## WC-type MoP
PET-OMat-S (machine-learned potential) results
volume per atom: 14 Å³/atom
lab value: volume = 14.35 Å³/atom (diffraction)

## ScInAlGaN$_{4}$ [Cm, monoclinic]
PET-OMat-S (machine-learned potential) results
volume per atom: 11 Å³/atom

## Sn$_{2}$Ge$_{5}$C [R3m, rhombohedral]
PET-MAD-S 1.6 (machine-learned potential) results
volume per atom: 22 Å³/atom

## LaSc2Zn [P4mm]
AM05 results
volume per atom: 24 Å³/atom

## AgCr$_{4}$NiTe$_{8}$ [F$\bar{4}$3m, cubic]
DFT-PBEsol results
volume per atom: 24 Å³/atom

## Ba$_{5}$In [P4/mmm, tetragonal], (100) in-plane biaxial strain of +1.2%
HSE12 results
volume per atom: 60 Å³/atom

## Zr2PdNi3Al2 [P3m1]
OFR2 results
volume per atom: 15 Å³/atom

## CuAl2-type FeGe$_{2}$
DFT (r2SCAN) results
volume per atom: 14 Å³/atom

## Sr$_{2}$ZnO$_{2}$Br$_{2}$ [C2/m, monoclinic], (100) in-plane biaxial strain of +1%
DFT (r2SCAN) results
volume per atom: 22 Å³/atom

## BiGaO$_{3}$ [Pcca, orthorhombic], -2.4% uniaxial strain parallel to [001]
DFT-PBEsol results
volume per atom: 14 Å³/atom

## Ba$_{2}$Ag$_{5}$AsSe$_{5}$S [Cm, monoclinic]
DFT-PBEsol results
volume per atom: 24 Å³/atom

## Zr$_{2}$V$_{2}$C$_{3}$Si [Imm2, orthorhombic]
PET-MAD-S 1.6 (machine-learned potential) results
volume per atom: 13 Å³/atom

## Nb2Ru [I4/mcm]
hybrid DFT (HSE06) results
volume per atom: 17 Å³/atom

## MoW$_{3}$ [P2/m, monoclinic]
rMS-RPBEl results
volume per atom: 16 Å³/atom

## GaSnSb [P$\bar{3}$m1, trigonal], -1.5% uniaxial strain parallel to [1$\bar{1}$00]
hybrid DFT (HSE06) results
volume per atom: 31 Å³/atom

## CaZn2O3 [P63mc]
PET-MAD-S 1.6 (machine-learned potential) results
volume per atom: 14 Å³/atom